formula, symmetry, case, measured, theory, remark, result
ZnN₂O₆, Pa3̄, -1.5% [111] uniaxial strain, -, DFT-PBEsol, doubtful, orientationally averaged effective hole mass (harmonic average) 3.331 m₀
Cd₅ZnS₆, R3, -, -, Stillinger-Weber (force field), -, cell volume per atom 24.0 Å³ per atom
1T-SnSe₂, P3̄m1, under biaxial strain of -1% in the (0001) plane, -, DFT (LDA), without LO-TO splitting, maximum zone-center phonon frequency (no LO-TO splitting) 250 1/cm
CdS, P6₃mc, -0.75% [0001] uniaxial strain, unstrained CdS (F-43m): volume = 24.81 Å³/atom (diffraction), MACE-MPA-0 (machine-learned potential), -, cell volume per atom 26.2 Å³ per atom
molysite (FeCl₃), R3̄, -, volume = 23.12 Å³/atom (diffraction), rVV10, -, cell volume per atom 22.9 Å³ per atom
LaGa₆, Pm3̄m, -, -, DFT-r2SCAN, -, cell volume per atom 28.1 Å³ per atom
SnGe2SiO8, Cmmm, -0.5% uniaxial strain along [100], -, MACE-MPA-0 (machine-learned potential), -, cell volume per atom 9.9 Å³ per atom
Ga₅P₃As₂, R3m, -, -, vdW-DF-C09, -, cell volume per atom 21.7 Å³ per atom
TiLi2Al, Fm-3m, -, -, DFT-PBE, -, electronic density of states near the Fermi level (within about 0.2 eV) 0.596 states/eV per atom; ⟨v_F⟩ 3.258 10⁵ m/s; G_VRH 45.77 GPa; polycrystalline Young's modulus (Hill) 108.9 GPa; C11 89.18 GPa; C12 43.30 GPa
In₂AlP₂As, P3m1, under biaxial strain of -3% in the (0001) plane, -, GFN1-xTB (tight binding), -, cell volume per atom 23.7 Å³ per atom
B2 BeNi, -, under biaxial strain of -0.8% in the (001) plane, -, DFT-PBEsol, -, softest optical mode frequency at q = 0 (negative if unstable) 501.7 1/cm
CoNiBr4, -, "sheet, +2.25% biaxial strain in its plane", -, DFT-PBE, -, net magnetization 0.83 Bohr magnetons per atom